{"compound": "Ba2Cu2PSb", "space_group": "P-6m2", "system": "+2% biaxial strain in the (0001) plane, other dimensions held", "method": "DFT (PBEsol)", "remark": "doubtful", "D(E) averaged from about 0.2 eV below to about 0.2 eV above EF [states/eV per atom]": 0.199, "strain energy [meV/atom]": 8.702}
{"compound": "corundum V2O3", "space_group": "R-3c", "system": "+1.5% biaxial strain in the (0001) plane", "method": "DFT (LDA)", "largest atomic spin magnetic moment [Bohr magnetons]": 0.928, "expt.": "unstrained V2O3 (R-3c): ordered moment 1.2 μB (for V)"}
{"compound": "Ni2PBr", "space_group": "P-6m2", "system": "on the lattice of Cu2PBr", "method": "rev-vdW-DF2", "magnetization M [μB per atom]": 0.22}
{"compound": "ordered Sc0.5Ga0.5N", "space_group": "Pna21", "method": "B3LYP", "calculated lowest direct bandgap [eV]": 4.967}
{"compound": "K4Ni7Si2", "space_group": "R-3m", "method": "DFT (PBE)", "magnetization M [μB per atom]": 0.03}
{"compound": "cubic CdTiO3", "method": "DFT (LDA)", "calculated energy gap [eV]": 0.00, "expt.": "CdTiO3 (Pnma): band gap 2.8 eV (powder, diffuse reflectance)"}
{"compound": "ZrMoN2", "space_group": "P3m1", "method": "DFT (PBEsol)", "volume [Å3/atom]": 13.2}
{"compound": "TiPtSe4", "space_group": "P2/m", "method": "PBE+D3(BJ)", "volume [Å3/atom]": 20.7}
{"compound": "MoReS4", "space_group": "Cm", "method": "PBE+D3(BJ)", "volume [Å3/atom]": 17.1}
{"compound": "Ti3MoSi4", "space_group": "Pmmm", "system": "-2.25% biaxial strain in the (010) plane", "method": "DFT (r2SCAN)", "D(E) averaged from about 0.2 eV below to about 0.2 eV above EF [states/eV per atom]": 0.520, "avg. in-plane stress (+ = tension) [GPa]": -7.749}
{"compound": "In4Al2P5As", "space_group": "Pmm2", "system": "on the lattice of Ga4Al2P5As", "method": "DFT (PBEsol)", "remark": "without LO-TO splitting", "highest phonon wavenumber at q = 0 (without LO–TO splitting) [cm^-1]": 512}
{"compound": "MoPt", "space_group": "P-6m2", "system": "at 8 GPa", "method": "DFT (LDA)", "volume [Å3/atom]": 14.3}
{"compound": "delta2-MoN", "method": "PET-MAD-S 1.6 (machine-learned potential)", "volume [Å3/atom]": 10.0, "expt.": "MoN (P63mc): volume 10.01 Å³/atom (diffraction)"}
{"compound": "LiCdH2", "space_group": "P4/mmm", "system": "at 10 GPa", "method": "DFT (PBEsol)", "volume [Å3/atom]": 9.8}
{"compound": "Ti3InN4", "space_group": "Pm-3m", "method": "DFT (PBE)", "longitudinal sound velocity vl (polycrystalline) [km s⁻¹]": 8.254, "polycrystalline transverse sound velocity [km s⁻¹]": 4.733, "Debye temperature from elastic constants [K]": 714.5}
{"compound": "Eu2RuRhGe2", "space_group": "Pmc21", "method": "PBE+U", "lattice parameter along the a axis [angstrom]": 4.530, "b-axis length [angstrom]": 7.159, "c lattice constant [angstrom]": 7.587}